Simulation summary

Measurements on WZn3N4 (Pmn21) find a band gap of 4.0 eV (powder, diffuse reflectance). Within HSE06@PBE, WZn<sub>3</sub>N<sub>4</sub> [Pmn2<sub>1</sub>, #31] is found to have a computed energy gap of 3.93 eV.